Calculated properties

Formula, Space group, Theory, Modulus of elasticity in shear [GPa], Modulus of elasticity in tension [GPa], experiment
LiMgRhSi, "F4̄3m, no. 216", r2SCAN, 48, 126, -
MgNiSiO4, Imma, r2SCAN+U, 120, 301, -
Eu₂NI, "R3̄m, no. 166", r2SCAN, 30.8, 77, -
HfSiO4, I41/amd, r2SCAN, 114, 296, "Young's modulus = 297 GPa (powder, nanoindentation)"